Computed values

Ca₄Pd₂Pt (space group R-3m, No. 166) was studied in r2SCAN meta-GGA, where its modulus of rigidity equals 21.9 GPa, its tensile modulus equals 57.0 GPa, its Poisson's ratio ν equals 0.30, its D_calc equals 5.50 g/cm3, its bulk modulus under hydrostatic loading equals 47.7 GPa and its elastic anisotropy index Aᵁ equals 0.37. Within r²SCAN+rVV10, C₅H₆N₂O₅ (space group P-1, No. 2) is found to have a modulus of rigidity of 10.1 GPa, a tensile modulus of 26.4 GPa, a Poisson's ratio ν of 0.30, a D_calc of 1.83 g/cm3, a bulk modulus under hydrostatic loading of 15.1 GPa and an elastic anisotropy index Aᵁ of 11. Within r2SCAN meta-GGA, VPd3 (space group P63/mmc) is found to have a modulus of rigidity of 61.3 GPa, a tensile modulus of 166 GPa, a Poisson's ratio ν of 0.35, a D_calc of 10.6 g/cm3, a bulk modulus under hydrostatic loading of 186 GPa and an elastic anisotropy index Aᵁ of 0.54. Experiment gives VPd3 (I4/mmm) a shear modulus of 75.5 GPa (ultrasonic sound velocities at 10 MHz) and a bulk modulus of 180.3 GPa (ultrasonic sound velocities at 10 MHz). LaBiV₂O₈ (space group I-4m2, No. 119) was studied in r2SCAN meta-GGA, where its modulus of rigidity equals 34.5 GPa, its tensile modulus equals 94.4 GPa, its Poisson's ratio ν equals 0.37, its D_calc equals 5.41 g/cm3, its bulk modulus under hydrostatic loading equals 114 GPa and its elastic anisotropy index Aᵁ equals 5.0.